{"formula": "SnSi₇", "sg": "P3m1", "case": "+3.6% isotropic strain within the (0001) plane", "xc": "revTPSS", "calculated band gap [eV]": 0.00}
{"formula": "NbSi₂", "sg": "Cmcm", "case": "+2.4% isotropic strain within the (001) plane", "xc": "HSE", "calculated band gap [eV]": 0.00, "measured": "unstrained NbSi2 (P6222): band gap = 0 eV (a metal, no gap)"}
{"formula": "CaMg2Se3", "sg": "P-3m1", "case": "on the lattice of CaMg2S3", "xc": "HSE", "calculated band gap [eV]": 3.02}
{"formula": "TaWMo₂N₄", "sg": "Pmm2", "xc": "HSE", "calculated band gap [eV]": 0.00}
{"formula": "Sn5GeSi4C2", "sg": "Cm", "case": "+1% biaxial strain in the (001) plane", "xc": "HSE", "calculated band gap [eV]": 0.00}
{"formula": "Ga₂Al₂N₃Sb", "sg": "P3m1", "case": "at p = 5 GPa", "xc": "WC", "calculated band gap [eV]": 0.00}
{"formula": "HfWTi2C4", "sg": "Pmmm", "xc": "WC", "calculated band gap [eV]": 0.00}
{"formula": "m-LaNbO₄", "xc": "HSE", "calculated band gap [eV]": 5.16, "measured": "band gap = 4.35 eV (monoclinic fergusonite, powder, UV-vis diffuse reflectance)"}
{"formula": "rutile GeO₂", "sg": "P4₂/mnm", "case": "strained +3% in shear between [001] and [110]", "xc": "HSE12s", "calculated band gap [eV]": 4.65, "measured": "unstrained GeO2 (rutile, P42/mnm): band gap = 4.68 eV"}
{"formula": "La₂ScAg₃", "sg": "P4/mmm", "xc": "HSE", "calculated band gap [eV]": 0.00}
{"formula": "TiN", "sg": "P-62m", "case": "lattice fixed to that of TiO", "xc": "TASK", "calculated band gap [eV]": 0.00, "measured": "unstrained TiN (phase not stated): band gap = 0 eV (metallic, no gap)"}
{"formula": "W₂Nb₂GeSi₇", "sg": "P4mm", "xc": "r2SCAN+SOC", "calculated band gap [eV]": 0.00}
{"formula": "Na₂SnGeCl₆", "sg": "R3", "case": "-1.5% axial strain along [1-100] at fixed cross-section", "xc": "PBEsol0", "calculated band gap [eV]": 5.17}
{"formula": "NiCu", "sg": "Pmma", "case": "lattice fixed to that of PtCu", "xc": "HSE", "calculated band gap [eV]": 0.00}
{"formula": "MgHgZn₂S₄", "sg": "R3m", "case": "-2.4% isotropic strain within the (0001) plane", "xc": "GGA-PBEsol", "calculated band gap [eV]": 0.84}
{"formula": "Ca₂HgGe", "sg": "Fm-3m", "xc": "GGA-PBEsol", "calculated band gap [eV]": 0.00}
{"formula": "Hf₂ScN", "sg": "P6₃/mmc", "case": "+1.2% uniaxial strain parallel to [11-20]", "xc": "r2SCAN+SOC", "calculated band gap [eV]": 0.00}
{"formula": "GaAl₃PAs₃", "sg": "Amm2", "case": "+1.5% isotropic strain within the (001) plane", "xc": "HSE", "calculated band gap [eV]": 1.84}
{"formula": "WRuAl", "sg": "I4mm", "xc": "PBEsol+DMFT", "calculated band gap [eV]": 0.00}
{"formula": "CsNa₂Bi", "sg": "Pmmn", "case": "-1% uniaxial strain parallel to [010]", "xc": "HSE", "calculated band gap [eV]": 0.37}
{"formula": "Mg₂ZnN₂", "sg": "I4/mmm", "case": "-3.6% isotropic strain within the (100) plane", "xc": "r2SCAN0", "calculated band gap [eV]": 1.84}
{"formula": "YbPt₂Si₂", "sg": "I4/mmm", "xc": "r2SCAN+rVV10", "calculated band gap [eV]": 0.00}
{"formula": "Co₅Al₄Pb", "sg": "P4/mmm", "xc": "GGA-PBEsol", "calculated band gap [eV]": 0.00}
{"formula": "HfZr₃N₄", "sg": "Pmmm", "xc": "rSCAN", "calculated band gap [eV]": 0.00}
{"formula": "Rb₂RuO₂Cl₄", "sg": "I4/mmm", "xc": "AM05", "calculated band gap [eV]": 1.26}
{"formula": "Bi2S2Te", "sg": "Cm", "xc": "HSE06+D3(BJ)", "calculated band gap [eV]": 0.90}
{"formula": "Ag₃AuO₂", "sg": "R-3m", "xc": "HSEsol", "calculated band gap [eV]": 1.51}
{"formula": "PtAgC₄N₄", "sg": "Cmcm", "xc": "PBEsol+SOC", "calculated band gap [eV]": 0.00}
{"formula": "Zn₄SeS₂Te", "sg": "I-4", "xc": "HISS", "calculated band gap [eV]": 2.99}
{"formula": "Rb₂SBr₄I₂", "sg": "C2/m", "xc": "DD-r2SCANH", "calculated band gap [eV]": 2.06}
{"formula": "MnReGa₂Si₂", "sg": "Imma", "xc": "GGA-PBEsol", "calculated band gap [eV]": 0.26}
{"formula": "ReNiB₂", "sg": "Amm2", "xc": "PBEsol+DMFT", "calculated band gap [eV]": 0.00}